DFT results

## hexagonal Te1 Zn1(10-10) surface (P6<sub>3</sub>mc), 7.4 Å thick film
r²SCAN results
surface energy per unit area: 0.4 J m-2
lab value: Te1 Zn1 (F-43m): surface energy 0.56 J/m² ((110) face, fracture energy, fracture experiments)

## α-Al<sub>2</sub>O<sub>3</sub> (R-3c), gold-on-aluminum substitution, substituted fraction x = 1/16
r²SCAN results
length of lattice vector a: 4.812 Å
lattice parameter c: 13.11 Å
doped-site bond distance d<sub>avg</sub>, averaged over the 6 nearest neighbours: 2.133 Å
per-atom volume change ΔV/V<sub>0</sub>: 3.381 %

## Rb4AuBr3 (Cmmm)
HSE results
computed largest eigenvalue gap in the neighborhood of the Fermi level: 3.925 eV
computed HOMO-LUMO energy gap ΔE<sub>HL</sub>: 3.925 eV

## trigonal C4 Mo2 Ta1 W1 (P3m1)
r²SCAN results
ΔH<sub>f</sub>: -0.2 eV/atom

## NiAg2Al5 (R3m), Zn substituting for Ag (next to 6 Ag and 6 Al), 1 in 8
r²SCAN results
energy of substitution: 0.1 eV

## Fr2ScAgCl6 (Fm-3m), (110) surface, 14.7 Å film
HSE results
surface energy per unit area: 0.2 J m-2

## La2Fe3 (P-3m1), (10-10) surface, 10.5 Å film
GGA-PBEsol results
⟨d<sub>NN</sub>⟩: 2.377 Å
distance between the top and bottom atomic planes of the slab: 9.345 Å
minimum interatomic distance: 2.277 Å

## rhombohedral Bi1 O6 Sr3 (R-3)
GGA-PBEsol results
ΔH<sub>f</sub>: -2.0 eV/atom

## VSe2H, neutral Se vacancy in a sheet, 48-atom cell, from the pure elements
r²SCAN results
formation energy E<sub>f</sub>: 1.5 eV

## monoclinic Al6 Nb1 W1 (C2/m), neutral aluminum vacancy (next to 8 Al, 3 Nb and 1 W), relative to the pure elements, supercell of 24 atoms
GGA-PBEsol results
formation energy E<sub>f</sub>: 1.6 eV

## tetragonal Pb1 S5 Sr4(110) surface (I4/m), 6.7 Å thick film
HSE results
conduction band minimum below the vacuum level: 1.4 eV

## SrMgAgZn (R3m)
GGA-PBEsol results
N(E) within ~0.2 eV of E<sub>F</sub>: 0.542 states/eV per atom
⟨v<sub>F</sub>⟩: 6.395 10⁵ m/s
VRH shear modulus G: 17.72 GPa
aggregate Young's modulus Y (VRH): 45.72 GPa
elastic stiffness constant C<sub>11</sub>: 83.32 GPa
elastic stiffness constant C<sub>12</sub>: 35.99 GPa

## D022 NbAl<sub>3</sub>
SG4 results
atomic volume: 16 Å³/atom

## hexagonal Al2 Pt3 Sc1 (P6<sub>3</sub>/mmc)
LDA results
N(E) within ~0.4 eV of E<sub>F</sub>: 0.308 states/eV per atom

## trigonal Cu9 Ni1 Pt2(0001) surface (P-3m1), 18.8 Å thick film
r2SCAN+rVV10 results
WF: 5.1 eV

## Cd3Hg2S2Te3 (Cm), (010) surface, 6.6 Å film
MS1 results
ionization potential (IP): 5.4 eV

## tetragonal Ba1 Cr1 O4 (I4<sub>1</sub>/amd)
GGA-PBEsol results
computed band gap: 2.5 eV
lab value: Ba1 Cr1 O4 (Pnma): band gap 2.63 eV (powder, UV-visible diffuse reflectance)

## hexagonal Co1 Cu1 P2 Sr2 (P-6m2)
MACE-MPA-0 (machine-learned potential) results
ΔH<sub>f</sub>: -0.7 eV/atom

## cubic F6 Pd1 Sb1 (Fm-3m)
GGA-PBEsol results
N(E) within ~0.4 eV of E<sub>F</sub>: 0.375 states/eV per atom

## Mg3Cd3STe5 (P3m1), neutral S vacancy, 48-atom cell
rMS-RPBEl results
computed largest eigenvalue gap in the neighborhood of the Fermi level: 0.729 eV
computed HOMO-LUMO energy gap ΔE<sub>HL</sub>: 0.729 eV

## Fe2CoPt3, (010) film, about 11 Å thick ({110} on the underlying tetragonal axes), with Ru for the outermost Fe
GGA-PBEsol results
computed band gap: 0.0 eV

## hexagonal Co3 Ir1 Nb2(10-10) surface (P6<sub>3</sub>/mmc), 12.3 Å thick film
LDA results
remark: doubtful: it includes the strain energy of another functional's geometry
surface energy per unit area: 3.1 J m-2

## monoclinic Cu1 Ga5 Te8 (C2), neutral gallium vacancy (site 1 of 4), supercell of 42 atoms
r²SCAN results
average outward displacement of the defect's nearest neighbors: -0.128 Å
maximum host-atom displacement: 0.153 Å

## hexagonal Ge1 Ti2(10-10) surface (P-62m), 17.9 Å thick film
HSE results
computed band gap: 0.0 eV